Formula, Space group, Case, Functional, Result, measured
LiAuF4, C2/m, -, DFT (r2SCAN), magnetic moment 0.00 μB per atom, -
C1 K1 O3, No. 2, -, hybrid DFT (HSE06), theoretical least direct gap 6.66 eV, -
LiOs2Be7Si2, P3m1, -, DFT (r2SCAN), phonon-limited resistivity at 300 K along the best direction in r2SCAN 47.17 μΩ cm; ratio of the highest to the lowest resistivity by direction in r2SCAN 1; phonon-limited resistivity at 77 K by Ziman's formula in r2SCAN 3.81 μΩ cm; rise of the phonon-limited resistivity with temperature at 300 K in r2SCAN 0.481 % per K; Drude lifetime of the electrons at 300 K in r2SCAN 10.2 fs; plasma energy in r2SCAN 3.19 eV, -
Tl2FeGaSe4, P-4m2, -, r²SCAN+rVV10, density 6.95 g/cm³; energy above competing phases 46 meV/atom; cohesive energy 3.46 eV/atom, -
lithium beryllium silicide (Li₂BeSi), No. 166, -, DFT (r2SCAN), resistivity at 300 K of a square wire 8 nm wide in r2SCAN 46.4 μΩ cm, -
KAg3O2, Fd-3m, -, hybrid DFT (HSE06), theoretical band gap 1.28 eV, -
potassium silver telluride (KAgTe), No. 129, -, r²SCAN+rVV10, theoretical Kane energy of the transition across the least direct gap 3.74 eV; theoretical height of the onset of absorption above the band gap 0.09 eV, -
ordered CsBr₀.₅Cl₂.₅, No. 166, -, "HSE06, on the structure from r²SCAN+rVV10", electronic permittivity in HSE06 3.29, -
TiP-type ZrAs, -, -, "PBEsol, Reuss's bound at 300 K", Reuss bulk modulus at 300 K by PBEsol 125 GPa, -
lithium palladium telluride (Li₂PdTe), No. 194, -, r²SCAN+rVV10, theoretical band gap 0.00 eV, -
PbBi2Te2, P-3m1, -, DFT (PBEsol), magnetic moment 0.00 μB per atom, -
Yb-Pd-Pb compound YbPdPb, No. 189, -, DFT (r2SCAN), formation energy -0.74 eV per atom, -
rubidium zinc phosphide (RbZnP), No. 194, temperature: 300, Boltzmann equation in r²SCAN, mean lattice thermal conductivity at 300 K by the Boltzmann equation in r2SCAN 4.07 W/(m K), -
Cs-Ra-Sn compound CsRaSn₄, No. 216, -, DFT (r2SCAN), theoretical band gap 0.00 eV, -
K1 O5 Sb3, No. 14, -, DFT (r2SCAN), density 4.68 g/cm³; energy above competing phases -9 meV/atom; cohesive energy 4.06 eV/atom, density = 4.84 g/cm³
Ce-Pt-Sn compound CePtSn, No. 216, -, DFT (r2SCAN), volume 25.0 Å³ per atom, CePtSn (Pna21): volume = 23.07 Å³/atom (diffraction)
Li-Mg-Bi compound LiMg₂Bi, No. 225, -, DFT (r2SCAN), width of the hyperbolic range of photon energy 0.00 eV; chroma C* 14; lightness L* 86; redness a* -6; yellowness b* 13; least plasma energy over polarisations 5.26 eV, -
potassium nickel fluoride (K₂NiF₆), No. 225, -, hybrid DFT (HSE06), theoretical least direct gap 4.75 eV; density 3.01 g/cm³, -
Ag1 P2 S6 Sb1, No. 4, -, hybrid DFT (HSE06), theoretical least direct gap 2.58 eV, -
As1 Ba2 Br1, No. 166, -, vdW-DF-cx, volume 37.3 Å³ per atom, -
magnesium zirconium nitride (MgZrN₂), No. 166, -, DFT (r2SCAN), volume 11.5 Å³ per atom, -
S1 Se2 Y2, No. 63, -, DD-r²SCANH with spin-orbit coupling, theoretical band gap 1.54 eV, -
Zr-In compound Zr₃In, No. 139, -, DFT (r2SCAN), phonon-limited resistivity at 300 K 42.3 μΩ cm, -
ScNb3WSe8, P63/mmc, -, DFT (r2SCAN), theoretical band gap 0.46 eV, -
Tb3As2S, Immm, -, linear response in r²SCAN, electron-phonon coupling λ 0.24, -
Ba-Pb-Sn compound BaPbSn, No. 156, -, "PBEsol, Reuss's bound at 300 K", Reuss bulk modulus at 300 K by PBEsol 32 GPa, -
HfCl, R-3m, -, DFT (r2SCAN), plasmonic quality −ε1/ε2 at 633 nm 0.00; reflectance at 633 nm 30 %; transmittance of daylight through a film 10 nm thick 52 %, -
I1 Mo3 Te3, No. 148, -, r²SCAN+D4, formation energy -0.33 eV per atom, -
rhombohedral MoS₂, -, -, HSE06+D3, formation energy -0.97 eV per atom, "MoS2 (molybdenite, C7, P63/mmc): formation enthalpy = -276.1 kJ/mol (298.15 K)"
AgTe2, P-3m1, -, r²SCAN+rVV10, volume 26.2 Å³ per atom, -
sulvanite-type Cu₃TaSe₄, -, "temperature: 600, doping: 20", scattering in proportion to the density of states in r²SCAN with spin-orbit coupling, "Seebeck coefficient with 10²⁰ electrons per cm³ at 600 K, with scattering in proportion to the density of states -266 μV/K; Seebeck coefficient with 10²⁰ holes per cm³ at 600 K, with scattering in proportion to the density of states 199 μV/K", -
Ag1 As1 Mo1 O6, No. 61, -, DFT (r2SCAN), theoretical Kane energy of the transition across the least direct gap 0.01 eV, -